DFT results

When Ag1 In5 Se8 [P-42m] is calculated with WC, the mean atomic volume is 28 Å^3/atom. As measured, it has a volume of 27.86 Å³/atom (diffraction).
We ran HISS on YSi2 [Fddd] and found that its mean atomic volume is 19 Å^3/atom. As measured, YSi2 (P6/mmm) has a volume of 17.53 Å³/atom (diffraction).
When Br4 I2 K2 Ti1 [C2/m] is calculated with PET-OMat-S (machine-learned potential), the mean atomic volume is 38 Å^3/atom.
When full-Heusler HfNi2Sn is calculated with PBEsol, the mean atomic volume is 15 Å^3/atom. Experimentally, it has a volume of 15.19 Å³/atom (diffraction).